{"formula": "Bi₆TeS₅Se₃", "case": "nanosheet", "xc": "r2SCAN+D3(BJ)", "remark": "doubtful", "electron affinity [eV]": 5.03}
{"formula": "cubic Na₆O₂BrCl", "sg": "Fm3̄m", "xc": "DFT (PBEsol)", "static dielectric constant": 14.3}
{"formula": "Nb₂Te₃S", "case": "nanosheet", "xc": "DFT (PBEsol)", "formation energy [eV/atom]": -0.60}
{"formula": "orthorhombic WTaN₂", "sg": "Pmn2₁", "case": "(100) slab, film thickness 9.2 Å", "xc": "DFT (r2SCAN)", "work function [eV]": 3.74}
{"formula": "SiS2O6", "sg": "P21/c", "xc": "DFT (PBE)", "electron effective mass [m_e]": 0.85}
{"formula": "rutile VO₂", "sg": "P4₂/mnm", "case": "(100) slab, film thickness 6.8 Å", "xc": "r2SCAN+rVV10", "remark": "doubtful: it includes the strain energy of another functional's geometry", "surface energy [J/m2]": 1.05}
{"formula": "PbSnSSe", "sg": "R3m", "xc": "HSE06@PBE", "theoretical band gap [eV]": 0.18}
{"formula": "monoclinic V₂W₂S₅Te₃", "sg": "Cm", "xc": "PET-OMat-S (machine-learned potential)", "remark": "doubtful: it includes the strain energy of another functional's geometry", "formation energy [eV/atom]": -0.58}
{"formula": "triclinic SnPb₅S₄Se₂", "sg": "P1", "case": "neutral Pb-site vacancy (site 4 of 5), pure-element reservoirs, 36-atom supercell", "xc": "MACE-MPA-0 (machine-learned potential)", "formation energy [eV]": 1.21}
{"formula": "rhombohedral AlIn₄P₅", "sg": "R3m", "case": "(112̄0) slab, film thickness 4.1 Å", "xc": "DFT (PBE)", "ionization potential [eV]": 5.55}
{"formula": "rhombohedral In₃Te₄", "sg": "R3̄m", "case": "P incorporated on the Te sublattice (3-fold site), 1/16 substitution", "xc": "optB88-vdW", "remark": "doubtful: the average over energy may be far from the value at the Fermi level itself, and can even change the other way", "density of states within about 0.4 eV of the Fermi level [states/eV per atom]": 0.257}
{"formula": "BaHCl", "case": "thin film exposing the (100) face, ≈9 Å thick, Ba → Pb substitution at the outermost Ba sites", "xc": "DFT (PBEsol)", "electron affinity [eV]": 2.86}
{"formula": "monoclinic AlGaInN₃", "sg": "P2₁", "case": "(100) slab, film thickness 4.9 Å", "xc": "revPBE+D3(BJ)", "remark": "doubtful: it includes the strain energy of another functional's geometry", "surface energy [J/m2]": 2.17}
{"formula": "NiPtCo", "case": "thin film exposing the (001) face, ~13 Å thick ({0001} of the parent hexagonal lattice)", "xc": "DFT (PBE)", "density of states within about 0.2 eV of the Fermi level [states/eV per atom]": 1.258, "spin polarisation near the Fermi level [%]": -67.75, "largest spin moment on one atom [μB]": 1.914}
{"formula": "orthorhombic Mo₂AsP", "sg": "Pmn2₁", "case": "(100) slab, film thickness 6.6 Å", "xc": "DFT (r2SCAN)", "remark": "doubtful: it includes the strain energy of another functional's geometry", "surface energy [J/m2]": 1.83}
{"formula": "orthorhombic AuAgLi₄F₁₀", "sg": "Amm2", "xc": "PET-MAD-S 1.6 (machine-learned potential)", "formation energy [eV/atom]": -2.14}
{"formula": "rhombohedral BiNaF₄", "sg": "R3̄m", "case": "(112̄0) slab, film thickness 8.0 Å", "xc": "rSCAN", "electron affinity [eV]": 1.91}
{"formula": "tetragonal RuTiGe", "sg": "P4/nmm", "case": "(001) slab, film thickness 6.1 Å", "xc": "DFT (PBEsol)", "remark": "doubtful", "density of states within about 0.2 eV of the Fermi level [states/eV per atom]": 0.249}
{"formula": "rhombohedral Pb₂SSe", "sg": "R3m", "case": "(112̄0) slab, film thickness 6.3 Å", "xc": "DFT (LDA)", "mean distance to the nearest neighbour [Å]": 2.676, "distance between the film's outermost nuclei [Å]": 4.169, "shortest distance between two atoms [Å]": 2.519}
{"formula": "orthorhombic Ru₆MoW", "sg": "Amm2", "case": "neutral antisite Ru on the W sublattice, 32-atom supercell at -4.5% (112̄0) epitaxial strain", "xc": "DFT (PBE)", "density of states within about 0.4 eV of the Fermi level [states/eV per atom]": 0.880}
{"formula": "trigonal Zn₅C₂Te", "sg": "P31m", "case": "neutral C-site vacancy, -2% biaxial strain in the (0001) plane of the ordered structure, 24-atom supercell, referenced to the pure elements", "xc": "SevenNet-0 (machine-learned potential)", "formation energy [eV]": -1.31}
{"formula": "Sn₂GeTe₄Se₂", "case": "nanosheet", "xc": "DFT (r2SCAN)", "formation energy [eV/atom]": -0.10}
{"formula": "hexagonal MoTaSe₄", "sg": "P6̄m2", "case": "Cl incorporated on the Se sublattice (next to 3 Ta), 1/16 substitution", "xc": "r2SCAN+D3(BJ)", "density of states within about 0.4 eV of the Fermi level [states/eV per atom]": 0.226}
{"formula": "LiGaSe2", "sg": "R3m", "xc": "DFT (PBE)", "volume [Å³/atom]": 24.2, "experiment": "LiGaSe2 (Pna21): volume 22.98 Å³/atom (diffraction)"}
{"formula": "orthorhombic NiMg₃C₄", "sg": "Immm", "case": "(010) slab, film thickness 6.5 Å", "xc": "DFT (r2SCAN)", "theoretical band gap [eV]": 0.00}
{"formula": "Mg3SSe2", "sg": "P-3m1", "case": "(10-10) surface, 6.6 Å film", "xc": "DFT (LDA)", "remark": "doubtful: it includes the strain energy of another functional's geometry", "surface energy [J/m2]": 1.17}
{"formula": "ZrNiSi2", "sg": "Pmn21", "case": "(100) surface, 3.9 Å film", "xc": "DFT (PBE)", "mean distance to the nearest neighbour [Å]": 2.428, "distance between the film's outermost nuclei [Å]": 2.317, "shortest distance between two atoms [Å]": 2.306}
{"formula": "orthorhombic Al₄CuTi", "sg": "Cmmm", "case": "Li incorporated on the Cu sublattice, 1/4 substitution", "xc": "DFT (PBE)", "density of states within about 0.4 eV of the Fermi level [states/eV per atom]": 0.490}
{"formula": "TiO₂(B)", "sg": "C2/m", "case": "(001) slab, film thickness 12.5 Å", "xc": "PBE+U", "remark": "doubtful: it includes the strain energy of another functional's geometry", "surface energy [J/m2]": 0.35, "experiment": "TiO2 (rutile, P42/mnm): mean surface energy 2.2 J/m² (anhydrous surface)"}
{"formula": "tetragonal FeZrRbAs₂", "sg": "I4̄m2", "xc": "MACE-MPA-0 (machine-learned potential)", "remark": "doubtful: it relaxed to a cell whose proportions differ from the given one's by over 8%; without LO-TO splitting", "highest zone-center phonon [cm-1]": 218}
{"formula": "orthorhombic ZnMgO₂", "sg": "Pmn2₁", "case": "neutral Zn-site vacancy, 32-atom supercell under +0.8% (001) biaxial strain ({0001} of the parent hexagonal lattice)", "xc": "DFT (PBE)", "net spin moment of the cell [μB]": 2, "largest spin moment on one atom [μB]": 0.303}
{"formula": "orthorhombic Hf₃ZrO₈", "sg": "Cmmm", "case": "(100) slab, film thickness 6.8 Å", "xc": "r2SCAN+D3(BJ)-ATM", "remark": "doubtful: it includes the strain energy of another functional's geometry", "surface energy [J/m2]": 1.09}